Within r²SCAN+D3(BJ), the Zr_Ti defect in titanium trisulfide (space group P2_1/m, monoclinic) (site fraction 1/8) is found to have a unit cell dimension a of 4.996 Å, a b of 3.430 Å, a c-axis lattice parameter of 8.802 Å, an average nearest-neighbor distance at the 8-coordinate dopant site of 2.614 Å and a lattice volume change on a per-atom basis of 1.812 %.
Within r²SCAN, Nb2TiGe6 (space group C222, orthorhombic) is found to have a unit cell dimension a of 4.952 Å, a b of 8.602 Å and a c-axis lattice parameter of 6.771 Å.
Within r²SCAN, Re substituting for Nb in B-Nb2O5 (space group C2/c) (1 in 8) is found to have a unit cell dimension a of 12.84 Å, a b of 4.882 Å, a c-axis lattice parameter of 5.527 Å, an average nearest-neighbor distance at the 6-coordinate dopant site of 1.969 Å and a lattice volume change on a per-atom basis of -0.484 %.
The Cl_S defect in WSTe (space group F-43m, cubic) (site fraction 1/16) was studied in r²SCAN (remark: doubtful: the cells may differ in a second way, such as a distortion that only some of them made, so their differences needn't come from the stated change), where its unit cell dimension a equals 10.28 Å and its lattice volume change on a per-atom basis equals -0.226 %.
Within r²SCAN, the S_Si defect in Ca3SiO (space group Imma, orthorhombic) (site fraction 1/6) is found to have a unit cell dimension a of 6.621 Å, a b of 9.381 Å, a c-axis lattice parameter of 6.646 Å, an average nearest-neighbor distance at the 12-coordinate dopant site of 3.380 Å and a lattice volume change on a per-atom basis of -0.503 %.
Within r²SCAN, the Te_Si defect in SrSi2-type barium disilicide (site fraction 1/16) is found to have a unit cell dimension a of 6.831 Å, an average nearest-neighbor distance at the 3-coordinate dopant site of 2.853 Å and a lattice volume change on a per-atom basis of 4.095 %.
RbNiBr3 (space group P63/mmc) was studied in r²SCAN (remark: not the ground state), where its unit cell dimension a equals 7.375 Å and its c-axis lattice parameter equals 6.230 Å. In experiments on RbNiBr3 (P63/mmc), a = 7.268, c = 6.208 Å (diffraction).
A (010) thin film of NiPt5 (roughly 12 angstroms thick) was studied in PBEsol, where its unit cell dimension a equals 3.855 Å, its b equals 3.860 Å, its avg. NN distance r_NN equals 2.664 Å and its thickness between the outermost atoms equals 9.460 Å.
The Fe_Pd defect in Ni2PdCo (space group P-6m2, hexagonal) (site fraction 1/9) was studied in r²SCAN, where its unit cell dimension a equals 2.570 Å, its c-axis lattice parameter equals 8.241 Å, its average nearest-neighbor distance at the 12-coordinate dopant site equals 2.585 Å and its lattice volume change on a per-atom basis equals -0.771 %.
Within r²SCAN, Cu2SiSe3 (space group Imm2, orthorhombic) is found to have a unit cell dimension a of 3.885 Å, a b of 11.55 Å and a c-axis lattice parameter of 5.538 Å.
The In_Hg defect in ZnHgS2 (space group P-4m2, tetragonal) (site fraction 1/8) was studied in r²SCAN, where its unit cell dimension a equals 3.983 Å, its c-axis lattice parameter equals 5.756 Å, its average nearest-neighbor distance at the 4-coordinate dopant site equals 2.504 Å and its lattice volume change on a per-atom basis equals 1.191 %.
Within PBEsol, a (101) thin film of CoFe4Si (around 11 Å in thickness, indices relative to the ordered structure's axes) is found to have a unit cell dimension a of 2.794 Å, a b of 8.711 Å, an avg. NN distance r_NN of 2.374 Å and a thickness between the outermost atoms of 9.600 Å.